First-principles data

Compound & Space group & System & Method & Remark & Result & observed \\
\hline
Cu3Au-type HfIr$_3$ & - & - & GGA-PBEsol & - & electronic DOS in a window of about ±0.4 eV centered on the Fermi energy 0.703 states/eV per atom; G$_{VRH}$ 168.3 GPa; VRH Young's modulus 427.7 GPa; C$_{11}$ 451.8 GPa; C$_{12}$ 240.5 GPa; C$_{44}$ 229.9 GPa & - \\
SrAgSCl & P4/nmm & - & GGA-PBEsol & doubtful & ε$_∞$ (isotropic average) 5.934; orientationally averaged refractive index in the long-wavelength limit 2.436 & - \\
BiSbSiO$_5$ & Cm & - & r²SCAN & - & V/N 13.8 A^3/atom & - \\
Ba$_2$SrMnReO$_8$ & R3m & - & GGA-PBEsol & - & magnetization M 0.31 μ_B/atom & - \\
CdI2-type TiTe$_2$ & - & +1.5% shear strain between [1-100] and [11-20] & HISS & - & theoretical band gap 0.00 eV & unstrained TiTe2 (P-3m1): band gap = 0 eV (metallic, no gap) \\
Ba$_6$SeTe$_3$S$_2$ & C2 & - & GGA-PBEsol & - & avg. NN distance at the Ba site (6 neighbors) 3.343 angstrom & - \\
LaHgS$_2$ & Pmma & - & HSE & - & theoretical band gap 0.00 eV & - \\
PbSi$_3$Ge$_4$ & R3m & -1.5% biaxial strain in the (0001) plane & GGA-PBEsol & - & softest optical mode frequency at q = 0 (negative if unstable) 28.92 cm-1 & - \\
SrMn$_2$P$_2$ & P$\bar{3}$m1 & on the lattice of CaMn2P2 & r²SCAN & - & electronic DOS in a window of about ±0.2 eV centered on the Fermi energy 0.602 states/eV per atom; spin polarization P close to the Fermi level -21.76 %; max. atomic spin moment m$_s$ 2.837 μB & - \\
WGe & P2$_1$3 & - & HSE12 & - & theoretical band gap 0.00 eV & - \\
Sr2GeSe4 & Ama2 & -0.75% biaxial strain in the (001) plane & r²SCAN & - & V/N 29.1 A^3/atom & unstrained Sr2GeSe4 (Ama2): volume = 28.70 Å³/atom (diffraction) \\
ordered Ta$_{0.25}$Nb$_{0.75}$VAl & Pmm2 & -0.5% biaxial strain in the (001) plane & GGA-PBEsol & - & theoretical band gap 0.00 eV & - \\
CaRu$_2$Al$_3$ & P4/mmm & - & WC & - & theoretical band gap 0.00 eV & - \\
LaTiPt$_2$Ga & I$\bar{4}$m2 & - & MS-PBEl & - & V/N 19.8 A^3/atom & - \\
Cu$_3$InC & Pm$\bar{3}$m & - & GGA-PBEsol & - & electronic DOS in a window of about ±0.2 eV centered on the Fermi energy 0.326 states/eV per atom; G$_{VRH}$ 43.88 GPa; VRH Young's modulus 119.5 GPa; C$_{11}$ 252.0 GPa; C$_{12}$ 90.01 GPa; C$_{44}$ 28.37 GPa & - \\
Y4ZnSi3 & P4/mmm & on the lattice of Y4ZnGa3 & mBEEF & - & electronic DOS in a window of about ±0.2 eV centered on the Fermi energy 0.725 states/eV per atom & - \\
Lu$_3$ScC$_2$F$_4$ & Cm & - & rVV10 & doubtful & directionally averaged hole effective mass (harmonic mean) 0.855 mₑ & - \\
W$_6$RhNi & Pm$\bar{3}$ & - & MACE-MPA-0 (machine-learned potential) & - & G$_{VRH}$ 105.3 GPa; VRH Young's modulus 281.5 GPa; C$_{11}$ 466.8 GPa; C$_{12}$ 195.8 GPa; C$_{44}$ 88.96 GPa; ν$_{VRH}$ 0.336 & - \\
Pb5C2Ge3 & Cm & - & GGA-PBEsol & - & E$_{form}$ 0.84 eV per atom & - \\
Ga$_7$P$_2$As$_5$ & R3m & - & GGA-PBEsol & - & bulk modulus 73 GPa & - \\
BaLi$_2$SiTe$_3$Se & Cm & - & rev-vdW-DF2 & - & directionally averaged hole effective mass (harmonic mean) 0.540 mₑ & - \\
TlLaTe$_2$ & R3m & on the lattice of KLaTe2 & GGA-PBEsol & - & theoretical smallest direct gap 1.769 eV & - \\
CaTa$_2$O$_6$ & C2/m & - & PBEsol+U & doubtful & directionally averaged hole effective mass (harmonic mean) 1.391 mₑ & - \\
TaW$_2$Ge$_6$ & C222 & - & GGA-PBEsol & - & theoretical band gap 0.00 eV & - \\
zinc-blende InN & - & - & GGA-PBEsol & without LO-TO splitting & ω$_{max}$(Γ) 453 cm-1 & InN (F-43m): highest zone-centre phonon = 457 cm⁻¹ (film, Raman scattering) \\
Li$_3$PSe$_4$ & I$\bar{4}$2m & - & GGA-PBEsol & - & static dielectric constant ε$_0$ 8.2 & - \\
Cr$_3$Si & Fm$\bar{3}$m & - & r²SCAN & doubtful & D$_{calc}$ 6.340 g cm⁻³; mean nearest-neighbor separation 2.502 angstrom; unit-cell edge length a 5.778 angstrom; avg. NN distance at the Cr site (8 neighbors) 2.502 angstrom & Cr3Si (A15, Pm-3n): density = 6430 kg/m³ \\
Cs3RbAs4H4 & P1 & at 2 GPa & GGA-PBEsol & - & V/N 23.4 A^3/atom & - \\
L12 TaRh$_3$ & - & +2.25% shear strain between [110] and [001] & GGA-PBEsol & without LO-TO splitting & ω$_{max}$(Γ) 240 cm-1 & - \\
B$_3$As$_2$Sb & P3m1 & - & r²SCAN & - & G$_{VRH}$ 114.7 GPa; VRH Young's modulus 263.6 GPa; C$_{11}$ 285.5 GPa; C$_{12}$ 48.87 GPa; C$_{13}$ 36.75 GPa & - \\
Cs3OI & Pm-3m & - & HSE & - & theoretical band gap 1.59 eV & - \\
Rb$_2$ZnGeTe$_4$ & I$\bar{4}$2m & - & PET-OMAD-S (machine-learned potential) & - & G$_{VRH}$ 11.29 GPa; VRH Young's modulus 28.42 GPa; C$_{11}$ 33.39 GPa; C$_{12}$ 12.16 GPa; C$_{13}$ 8.99 GPa; C$_{33}$ 51.30 GPa & - \\